First-principles data

Within PW91, a sheet of TiCl3 is found to have a workfunction of 5.1 eV.
Within PBE, O4 Si1 Zr1 (F-43m) is found to have a mass per unit volume of 2.135 g/cm3 and an average nearest-neighbor distance of 1.695 Å. As measured, O4 Si1 Zr1 (zircon, I41/amd) has a density of 4.6 g/cm³ (298 K).
Mn3 Ni1 Te4 (C2/m) was studied in PBE, where its mass per unit volume equals 7.014 g/cm3, its average nearest-neighbor distance equals 2.764 Å, its lattice parameter along the a axis equals 13.90 Å, its unit cell dimension b equals 4.078 Å, its c-axis length equals 7.109 Å and its cell angle beta (conventional cell) equals 120.4 °.
Within LDA, MoB (I41/amd) (-2.4% biaxial strain in the (110) plane) is found to have an out-of-plane strain ε_⊥ for the (110) orientation of 1.371 %.
Ta2PdS6 (C2/m) was studied in PBE+D3(BJ), where its V/N equals 19 A^3/atom. Experimentally, it has a volume of 19.25 Å³/atom (diffraction).
Hf1 O3 Zn1 (R3c) was studied in PBE, where its bulk modulus K equals 168 GPa.
Fe1 Mn2 Pd3 (Pmmm) was studied in PBE (remark: not the ground state; doubtful: it includes the strain energy of another functional's geometry), where its E_form equals -0.1 eV/atom.
C2 Ta1 Ti1 (Pmm2) was studied in PBE (remark: doubtful: it includes the strain energy of another functional's geometry), where its E_form equals -0.2 eV/atom.
Within PBE, TaIrAl2 (I-4m2) is found to have a total DOS at the Fermi energy of 0.556 states/eV per atom and a ⟨v_F⟩ of 3.513 10⁵ m/s.
CuSbOSe (R3m) (at 2 GPa) was studied in PBE+D4, where its V/N equals 18 A^3/atom.
Ba2 O6 Sn1 Zr1 (P4/mmm) was studied in optB88-vdW, where its theoretical minimum direct energy gap equals 2.067 eV. As measured, BaZr0.5Sn0.5O3 (alloy, Pm-3m) has a band gap of 4.2 eV (UV-vis diffuse reflectance at room temperature).
Within PW91, PdSe2 (Pa-3) is found to have an average DOS within approximately ±0.4 eV of the Fermi level of 0.563 states/eV per atom.